Formula & Symmetry & Method & Result & experimental value \\
\hline
monoclinic TlSbS$_2$ & No. 14 & HSE & calculated energy gap 1.34 eV & TlSbS2 (P-1): band gap = 1.56 eV (300 K, indirect, reflectivity) \\
Y2O3 & R-3c & r²SCAN & volume per atom 14.6 Å³ per atom & Y2O3 (Ia-3): volume = 15.07 Å³/atom (298 K, diffraction) \\
PbInNbS2 & R3m & r²SCAN & magnetic moment per atom 0.00 Bohr magnetons per atom & - \\
tetragonal InTlSiSe$_4$ & No. 82 & r²SCAN+rVV10 & magnetic moment per atom 0.00 Bohr magnetons per atom & - \\
Li4AgF5 & C2/m & r²SCAN, at 300 K with vibrations & mean atomic volume at T = 300 K (r²SCAN, lattice vibrations included) 10.15 Å³ per atom & - \\
LiBeSi2P & P3m1 & r²SCAN & volume per atom 15.3 Å³ per atom & - \\
C15 TiCo2 & Fd-3m & r²SCAN & rms electron velocity at the Fermi level 2.75 10⁵ m/s; squared plasma energy (ħω_p)² of the majority spin channel less that of the minority channel 5.2 eV² & - \\
LaRhN & P4/mmm & r²SCAN & mass density 7.88 g/cm3; crystal binding energy relative to isolated atoms 5.72 eV atom⁻¹; DOS(E$_F$) 0.42 per eV per atom & - \\
hexagonal ScGe$_2$Cl$_6$F & No. 187 & HSE & calculated energy gap 1.72 eV & - \\
trigonal SnCl$_2$ & No. 164 & r²SCAN+rVV10 & highest Γ-point phonon frequency without LO–TO splitting 185 cm^-1; position of the strongest Raman peak between 120 and 400 cm⁻¹ 185 cm^-1; differential Raman cross-section per unit volume of the most intense peak between 120 and 400 cm⁻¹ 664.5 10⁻⁹ per cm and steradian; differential Raman cross-section per unit volume summed over all non-LO lines between 120 and 400 cm⁻¹ 779.8 10⁻⁹ per cm and steradian; integrated intensity of the strongest Raman peak between 120 and 400 cm⁻¹ relative to the whole spectrum 85 % & - \\
monoclinic BiAsO$_4$ & No. 11 & G0W0@r²SCAN (with r²SCAN's spin-orbit coupling added) & calculated G0W0+SOC direct band gap 5.25 eV; calculated G₀W₀+SOC gap difference E$_g$(direct) − E$_g$(fundamental) 0.12 eV & - \\
orthorhombic AlAsO$_3$ & No. 62 & G0W0 with the Bethe-Salpeter equation (from r²SCAN) & G0W0-BSE energy of the first direct exciton 5.14 eV; calculated excitonic binding energy entering the optical bandgap 0.62 eV & - \\